First-principles data

formula, symmetry, method, remark, result, observed
GaYS3, "Ama2, no. 40", r2SCAN+rVV10, -, calculated E_g (direct) 2.21 eV, -
PbS2 (lead(IV) sulfide), "R-3m, no. 166", HSE06 hybrid DFT, -, calculated E_g (direct) 0.94 eV, -
LiNbO3-type magnesium metastannate, -, HSE06 hybrid DFT, -, calculated E_g (direct) 4.26 eV; calculated band gap in the presence of spin-orbit coupling 4.14 eV, "MgSnO3 (phase not stated): optical gap = 3.38 eV (film, direct allowed, spray-deposited from 1:1 Mg:Sn solution, annealed at 500 C, Tauc plot)"
AgBC4N4 (silver tetracyanoborate), "P-43m, no. 215", HSE06 hybrid DFT, -, calculated E_g (direct) 6.09 eV, -
MgCu2SiSe3S, "Cm, no. 8", HSE06 hybrid DFT, -, calculated E_g (direct) 2.27 eV; calculated band gap in the presence of spin-orbit coupling 2.23 eV, -
BaTe3, P-421m, HSE06 hybrid DFT, -, calculated E_g (direct) 1.59 eV, -
ordered In0.5Ga0.5N, "I-42d, no. 122", HSE06 hybrid DFT, -, calculated E_g (direct) 1.50 eV, "In0.5Ga0.5N (alloy, wurtzite, P63mc): band gap = 1.75 eV (film, 295 K, optical absorption)"
GaDy3S6, "Cmc2_1, no. 36", HSE06+D3, 4f levels left out, calculated E_g (direct) 2.95 eV, "band gap = 2.8 eV (powder, optical absorption edge)"
Ni2AgTeO6, "P1, no. 1", r2SCAN+U, -, calculated E_g (direct) 0.37 eV; calculated band gap in the presence of spin-orbit coupling 0.24 eV, -
Ag3P11, "Cm, no. 8", HSE06 hybrid DFT, -, calculated E_g (direct) 1.86 eV; density ρ 3.81 g/cc; decomposition energy (negative if stable) -8 meV/atom, "density = 3.88 g/cm³ (monoclinic, X-ray density, X-ray diffraction)"
δ-rubidium lead iodide, -, HSE06+D3, -, calculated E_g (direct) 3.18 eV; density ρ 5.50 g/cc; decomposition energy (negative if stable) -11 meV/atom, -
Mg2SiO4, Fd-3m, HSE06 hybrid DFT, -, calculated E_g (direct) 7.00 eV; density ρ 3.57 g/cc; decomposition energy (negative if stable) 67 meV/atom, "density = 3.563 g/cm³ (ringwoodite); Mg2SiO4 (forsterite, Pnma): band gap = 8.8 eV (298 K, approximate value)"
SrNa2GeSe4, "I-42m, no. 121", HSE06 hybrid DFT, -, calculated E_g (direct) 2.65 eV, -
ordered In1.5Ga0.5O3, "Ia-3, no. 206", r2SCAN meta-GGA, -, calculated E_g (direct) 1.85 eV, -
MgMn2O4, I41/amd, r2SCAN+U, -, calculated E_g (direct) 1.75 eV, -
beta-selenium dioxide, -, HSE06+D3, -, calculated E_g (direct) 5.64 eV; density ρ 4.37 g/cc; decomposition energy (negative if stable) 7 meV/atom, "SeO2 (selenolite, tetragonal, P42/mbc): density = 4.161 g/cm³ (299 K, X-ray diffraction)"
AgSmO2, "R-3m, no. 166", HSE06 hybrid DFT, 4f levels left out, calculated E_g (direct) 4.25 eV; calculated band gap in the presence of spin-orbit coupling 3.84 eV, -
CrRu2Ge, "Fm-3m, no. 225", r2SCAN meta-GGA, -, calculated E_g (direct) 0.14 eV, -
AlSr3SbO7, "I4mm, no. 107", HSE06 hybrid DFT, -, calculated E_g (direct) 3.72 eV; density ρ 5.52 g/cc; decomposition energy (negative if stable) 56 meV/atom, -
GaGeSe, "R-3m, no. 166", HSE06 hybrid DFT, -, calculated E_g (direct) 1.03 eV, -
BaHfS3, Pnma, HSE06 hybrid DFT, -, calculated E_g (direct) 2.04 eV, -
LiP5, Pna21, HSE06+D3, -, calculated E_g (direct) 1.71 eV; density ρ 2.55 g/cc; decomposition energy (negative if stable) -14 meV/atom, -
ZnTe (zinc telluride), -, PBE0, -, calculated E_g (direct) 2.78 eV; density ρ 5.53 g/cc; decomposition energy (negative if stable) -425 meV/atom, "band gap = 2.28 eV (zincblende, 300 K), density = 5.636 g/cm³ (zincblende)"
Ta2HgO6, "Pbcn, no. 60", HSE06 hybrid DFT, -, calculated E_g (direct) 3.74 eV; calculated band gap in the presence of spin-orbit coupling 3.66 eV; density ρ 9.68 g/cc; decomposition energy (negative if stable) 49 meV/atom, -
ZnNa2GeO4, "Pc, no. 7", r2SCANh, -, calculated E_g (direct) 4.35 eV; calculated band gap in the presence of spin-orbit coupling 4.26 eV; density ρ 3.92 g/cc; decomposition energy (negative if stable) -21 meV/atom, -
ZnMg2Te3, "Cc, no. 9", HSE06 hybrid DFT, -, calculated E_g (direct) 2.92 eV, -
Ca3As2P, P-62m, HSE06 hybrid DFT, -, calculated E_g (direct) 1.68 eV; calculated band gap in the presence of spin-orbit coupling 0.40 eV, -
AlMg2AgS4, "I-42m, no. 121", HSE06 hybrid DFT, -, calculated E_g (direct) 3.76 eV, -
CdIn4P4Se, R3m, HSE06 hybrid DFT, -, calculated E_g (direct) 1.25 eV, -
CdAg2SiS4, "Pna2_1, no. 33", HSE06 hybrid DFT, -, calculated E_g (direct) 2.52 eV, "CdAg2SiS4 (Pmn21): band gap = 2.56 eV (powder, diffuse reflectance)"
SnTe2 (tin ditelluride), "I-42d, no. 122", HSE06+D3, -, calculated E_g (direct) 1.02 eV; density ρ 5.95 g/cc; decomposition energy (negative if stable) 102 meV/atom, -
In5CuSe4S4, "P-42m, no. 111", HSE06 hybrid DFT, -, calculated E_g (direct) 1.42 eV; density ρ 4.82 g/cc; decomposition energy (negative if stable) 18 meV/atom, -